DFT results

trigonal CuScS2 in P3m1, #156 by r2SCAN -> lattice thermal conductivity along the most conductive direction at 300 K (BTE, r2SCAN) 4.83 W/(m·K)
face-centered cubic zirconium by r2SCAN -> volumetric mass density 6.49 g/cm3, energy above the convex hull of competing phases 70 meV per atom, atomisation energy per atom 5.62 eV per atom, density of states at the Fermi energy 1.43 per eV per atom; vs observed: Zr (P63/mmc): cohesive energy 610 kJ/mol (enthalpy of sublimation); Zr (α, P63/mmc): density 6.5 g/cm³
rhombohedral Y2CS in R-3m, #166 by HSE06 -> ΔEf -1.5 eV per atom
face-centered cubic ruthenium by r2SCAN -> average volume per atom 14 Å³/atom; vs observed: Ru (P63/mmc): volume 13.55 Å³/atom (diffraction)
P4S3 in Pnma by r2SCAN+D4 -> bulk modulus B0 9 GPa; vs observed: P4S3 (α, Pnma): bulk modulus 5.9 GPa (298 K, isothermal)
tetragonal Ni7Cu2 in I4/mmm, #139 by r2SCAN -> volumetric mass density 9.27 g/cm3, energy above the convex hull of competing phases 14 meV per atom, atomisation energy per atom 4.47 eV per atom, density of states at the Fermi energy 0.94 per eV per atom
monoclinic HgCd2S3 in Cc, #9 by strained cells' levels (r2SCAN, without spin-orbit coupling) -> hole deformation potential Ξh 2.2 eV
orthorhombic HfRhGe in Pnma, #62 by r2SCAN -> magnetic moment per atom 0.0 μ_B/atom
trigonal ordered InSe0.5S0.5 in P3m1, #156 by HSE06 -> calculated direct band gap 1.97 eV, calculated SOC-corrected band gap 1.00 eV
rhombohedral rubidium hexahydroxostannate in R-3, #148 by r2SCAN+rVV10 -> modulus of rigidity (G) 15 GPa, Young's modulus (Y) 41 GPa
Rb2Te2 in Pbam by HSEsol (remark: without LO-TO splitting) -> top zone-centre optical mode 176 cm-1
Sr2LuBiO6 in P21/c by HSE06 -> magnetic moment per atom 0.0 μ_B/atom
trigonal Pb3Zn3WO6(PO4)2 in P321, #150 by r2SCANh (remark: without LO-TO splitting) -> top zone-centre optical mode 1087 cm-1
kesterite CZTSe by Boltzmann equation in r2SCAN (remark: without scattering by electrons) -> ratio of κL in the most conductive direction to that in the least conductive at 300 K (Boltzmann transport, r²SCAN) 1.06, worst-direction phonon thermal conductivity kph at 300 K (Boltzmann transport, r2SCAN) 7.03 W/(m·K), BTE-calculated mean phonon thermal conductivity κph at 300 K using the r²SCAN functional 7.17 W/(m·K); vs observed: thermal conductivity 3.2 W/(m K)
tetragonal Ba2IrO4(001) surface in I4/mmm, #139 by r2SCAN -> E_surf 0.4 J m⁻²
monoclinic AgCdAlTe3 in Cm, #8 by ensemble Monte Carlo (on r2SCAN's valleys corrected by HSE06) -> average electron velocity over the first 50 nm at 20 kV/cm 1.43 10⁷ cm/s, electron drift velocity under an applied field of 20 kV/cm 1.265 10⁷ cm/s
tetragonal ThRu2Ge2(103) surface in I4/mmm, #139 by r2SCAN+rVV10 -> electron work function 4.2 eV
monoclinic Ta4C3(101) surface in C2/m, #12 by r2SCAN -> E_surf 2.3 J m⁻²
geikielite (magnesium titanate) in R-3, #148 by r2SCAN -> volumetric mass density 3.91 g/cm3, energy above the convex hull of competing phases -20 meV per atom, atomisation energy per atom 6.22 eV per atom; vs observed: density 3.84 g/cm³ (rhombohedral)
rhombohedral ordered Ba0.8Sr0.2O in R-3m, #166, temperature: 300 by r2SCAN -> lattice thermal conductivity along the most conductive direction at 300 K (BTE, r2SCAN) 2.59 W/(m·K), directionally averaged lattice thermal conductivity κl at 300 K for a monoisotopic composition (Peierls–Boltzmann equation, r2SCAN) 2.56 W/(m·K), four-phonon contribution to the total scattering rate of heat-carrying phonons at 300 K (BTE, r2SCAN) 15.8 %, Λ50 at 300 K (phonon BTE, r2SCAN) 4.5 nm, lattice thermal conductivity along the a axis at 300 K from the Boltzmann transport equation with r2SCAN 2.59 W/(m·K), BTE-calculated b-direction phonon thermal conductivity κph at 300 K in r2SCAN 2.59 W/(m·K)
ZrTa2C3 in P-3m1, (10-12) surface by PBEsol -> electron work function 3.5 eV
Pb2TeBr2 in C2/m by HSEsol -> clamped-ion dielectric permittivity ε(∞) 6.76, lowest optical phonon frequency 3 cm-1, highest vibrational frequency 154.3 cm-1
tetragonal Cu2MgSiS4 in I-42m, #121 by HSE06 -> lattice thermal conductivity along the a axis at 300 K from the Boltzmann transport equation with HSE06 5.71 W/(m·K), κph,b (300 K, HSE06 BTE) 5.71 W/(m·K), lattice thermal conductivity along the c axis at 300 K (BTE, HSE06) 4.65 W/(m·K), phonon mean free path at 50% cumulative lattice thermal conductivity at 300 K (BTE, HSE06) 93.8 nm, directionally averaged lattice thermal conductivity κL of the isotopically pure crystal at 300 K from the HSE06 phonon BTE 5.40 W/(m·K), four-phonon scattering rate normalized to the total rate for heat-carrying phonons at 300 K (BTE at the HSE06 level) 15.4 %
La3BiO6 in C2/m by r2SCAN -> modulus of rigidity (G) 39 GPa, Young's modulus (Y) 104 GPa